r2SCAN predicts that Tl2Au4Se3 in Pmmn has a theoretical direct band gap of 1.30 eV.

r2SCAN predicts that alane in R-3c, #167 has a theoretical direct band gap of 3.13 eV. In experiments on AlH3 (R-3c), the optical gap is 3.72 eV (powder, UV-vis diffuse reflectance absorption edge).

HSE06 gives BiMnO2F in Cc, #9 a theoretical direct band gap of 3.10 eV.

r2SCAN predicts that Sr2ZnSiS5 in Cc, #9 has a theoretical direct band gap of 3.19 eV.

r2SCAN+rVV10 predicts that Mg3O2S in C2/m, #12 has a theoretical direct band gap of 3.57 eV.

HSE06 predicts that MnP-type ferrous sulfide has a theoretical direct band gap of 0.89 eV. As measured, FeS (P-62c) has a band gap of 0.1 eV (p-type).

HSE06 predicts that BaTcO3 in P63/mmc has a theoretical direct band gap of 3.12 eV and a volumetric mass density of 6.80 g/cm3.

r2SCAN+rVV10 gives barium chloride in R-3m, #166 a theoretical direct band gap of 5.35 eV.

r2SCAN gives Ca5VP4 in Pmc21 a theoretical direct band gap of 0.47 eV.

r2SCAN gives BaY2TiO6 in R3, #146 a theoretical direct band gap of 3.41 eV.

HSE06 gives sodium orthoniobate in I-43m, #217 a theoretical direct band gap of 5.75 eV.

HSE06 predicts that BaMoO3F2 in P-1, #2 has a theoretical direct band gap of 5.57 eV, a volumetric mass density of 4.63 g/cm3 and a decomposition energy (negative if stable) of 24 meV per atom.